HSE06 gives strontium metatantalate [Pnma] (remark: without LO-TO splitting) a top zone-centre optical mode of 926 cm-1. HSE06 predicts that Ca2MgWO6 [R3] (remark: without LO-TO splitting) has a top zone-centre optical mode of 864 cm-1. Experimentally, Ca2MgWO6 (P21/c) has a highest zone-centre phonon of 836 cm⁻¹ (powder, Raman). r2SCAN predicts that Y3BiO6 [R-3] (remark: without LO-TO splitting) has a top zone-centre optical mode of 610 cm-1. r2SCAN predicts that Sc2HfO5 [Cmcm] (remark: without LO-TO splitting) has a top zone-centre optical mode of 748 cm-1. r2SCAN predicts that palmierite-type Ba3Nb2O8 [R-3m] (remark: without LO-TO splitting) has a top zone-centre optical mode of 856 cm-1. r2SCAN gives Ba2GaTaO6 [Fm-3m] (remark: without LO-TO splitting) a top zone-centre optical mode of 789 cm-1. r2SCAN gives CaMgS2 [Pmmn] (remark: without LO-TO splitting) a top zone-centre optical mode of 312 cm-1. r2SCAN gives double perovskite La2MgZrO6 (remark: without LO-TO splitting) a top zone-centre optical mode of 680 cm-1. HSE06 predicts that zinc tantalate [Pbcn] (remark: without LO-TO splitting) has a top zone-centre optical mode of 907 cm-1. HSE06 predicts that magnesium zirconium trioxide [R3c] (remark: without LO-TO splitting) has a top zone-centre optical mode of 752 cm-1. r2SCAN gives Ca2DyTaO6 [Pc] (remark: without LO-TO splitting) a top zone-centre optical mode of 760 cm-1. r2SCAN+U gives NiTi11O24 [Immm] (remark: without LO-TO splitting) a top zone-centre optical mode of 817 cm-1. r2SCAN+U predicts that BeCo2Al6O12 [R-3m] (remark: without LO-TO splitting) has a top zone-centre optical mode of 980 cm-1. r2SCAN predicts that SnWO4 [P21/c] (remark: without LO-TO splitting) has a top zone-centre optical mode of 873 cm-1. As measured, SnWO4 (Pnna) has a highest zone-centre phonon of 778 cm⁻¹ (powder, micro-Raman spectroscopy). r2SCANh predicts that Tb2MgZrO6 [P2_1/c] (remark: without LO-TO splitting) has a top zone-centre optical mode of 694 cm-1. r2SCAN gives Nd2MgHfO6 [P2_1/c] (remark: without LO-TO splitting) a top zone-centre optical mode of 693 cm-1. r2SCAN predicts that scheelite-type zirconium orthogermanate (remark: without LO-TO splitting) has a top zone-centre optical mode of 794 cm-1. Experiment gives it a highest zone-centre phonon of 802 cm⁻¹ (powder, Raman spectroscopy). r2SCAN predicts that GaCrSiO5 [Pnma] (remark: without LO-TO splitting) has a top zone-centre optical mode of 1130 cm-1. PBE0 predicts that Sr23HgZr4O32 [Amm2] (remark: without LO-TO splitting) has a top zone-centre optical mode of 624 cm-1. r2SCAN gives ScGaO3 [Pnma] (remark: without LO-TO splitting) a top zone-centre optical mode of 691 cm-1. HSE06 predicts that lutetium hafnate [Ama2] (remark: without LO-TO splitting) has a top zone-centre optical mode of 832 cm-1. HSEsol gives magnesium selenide [P6_3/mmc] (remark: without LO-TO splitting) a top zone-centre optical mode of 275 cm-1. HSE06 gives AlTiAsO6 [P321] (remark: without LO-TO splitting) a top zone-centre optical mode of 848 cm-1. r2SCAN predicts that Sr2BiScO6 [P2_1/c] (remark: without LO-TO splitting) has a top zone-centre optical mode of 695 cm-1. HSE06 predicts that Zn4Ga3Al5O16 [R32] (remark: without LO-TO splitting) has a top zone-centre optical mode of 766 cm-1. HSE06 predicts that SrHfSiO5 [C2/c] (remark: without LO-TO splitting) has a top zone-centre optical mode of 971 cm-1. r2SCAN gives gadolinium orthotantalate [P2/c] (remark: without LO-TO splitting) a top zone-centre optical mode of 803 cm-1. r2SCAN+U+rVV10 gives cobalt blue (CoAl2O4) (remark: without LO-TO splitting) a top zone-centre optical mode of 790 cm-1. When it is measured, the highest zone-centre phonon is 751 cm⁻¹ (powder, Raman). HSE06 predicts that Sr2ZrSnSi2O10 [P-1] (remark: without LO-TO splitting) has a top zone-centre optical mode of 960 cm-1. HSE06 predicts that La2O2(SeO4) [C2/c] (remark: without LO-TO splitting) has a top zone-centre optical mode of 918 cm-1. HSE06 predicts that Ho2MgGeO6 [Pca2_1] (remark: without LO-TO splitting) has a top zone-centre optical mode of 759 cm-1. HSE06 gives MgHfTa2O8 [C2/c] (remark: without LO-TO splitting) a top zone-centre optical mode of 863 cm-1.